Simulation summary

compound, space group, case, observed, theory, remark, total magnetic moment per atom [Bohr magnetons per atom]
CrTiSi3C5, "P3m1, #156", +0.5% (0001) biaxial strain, -, DFT-PBEsol, -, 0.2
NaDyS2, "R-3m, #166", +2% (11-20) biaxial strain, -, DFT-PBEsol, -, 1.2
CaMnF6, "R-3, #148", uniaxially strained by -3% along [0001], -, DFT-r2SCAN, -, 0.4
anhydrous copper nitroprusside (FeCuC5N6O), -, -2.4% (001) biaxial strain, -, DSH, -, 0.1
ScMnCo4, "F-43m, #216", -, -, OFR2, -, 1.6
FeCo4, "I4/m, #87", -, Fe0.2Co0.8 (alloy): saturation moment per atom 1.95 μB, HISS, doubtful: it relaxed to a cell whose proportions differ from the given one's by over 8%, 2.3
Co2FeGa, "P4/mmm, #123", -, Co2FeGa (Fm-3m): saturation moment per atom 1.292 μB, DFT (LDA), -, 1.2
MnHgCl2, "C2/m, #12", -, -, PBEsol+SOC, -, 0.0
NbVF6, "I4/mmm, #139", uniaxially strained by +0.5% along [110], -, DFT-r2SCAN, -, 0.0
Zr2MnTi3Nb3Au3, "Cmm2, #35", -, -, DFT-PBEsol, -, 0.1
MoCu2Ni, "P4/mmm, #123", at the lattice parameters of MoRu2Ni, -, SOGGA, -, 0.7
L10 NiFe, P4/mmm, -, "NiFe (alloy, Fm-3m): saturation moment per atom 1.64 μB (magnetic induction)", LDA+SOC, -, 1.6
Mn2OsSn, "F-43m, #216", at the lattice parameters of Mn2FeSn, -, DFT-PBEsol, doubtful, 0.5
MgMn2Se2Te, "Imm2, #44", -, -, r2SCAN+rVV10, not the ground state, 1.7
CuCdHgAs2O8, "P1, #1", -, -, PBEsol+U, -, 0.1
L12 FePt3, "Pm-3m, #221", uniaxially strained by +1.5% along [110], "unstrained Fe0.25Pt0.75 (alloy, Fm-3m): saturation moment per atom 0.94 μB (4.2 K, magnetization)", mBEEF, not the ground state, 1.1
MoVSe2Te2, "P3m1, #156", -, -, rVV10, -, 0.1
RuCo2Ag, P3m1, -, -, OFR2, -, 0.8
MnSb2, "I4/mcm, #140", -, -, r2SCAN+SOC, -, 1.1
AgCuFe2O4, P-6m2, -, -, DFT-r2SCAN, doubtful: it relaxed to a cell whose proportions differ from the given one's by over 8%, 1.2
Mn2FeSi, "F-43m, #216", at the lattice parameters of Mn2FeGe, -, rMGGAC, doubtful, 0.4
ScPdNiGa, F-43m, on the lattice of TiPdNiGa, -, DFT (LDA), -, 0.0
VAu5, P2/m, "+1.5% biaxial strain in the (001) plane, other dimensions held", -, DFT-r2SCAN, -, 0.0
MoFe3, "I4/mmm, #139", -, -, PBEsol+SOC, doubtful, 0.2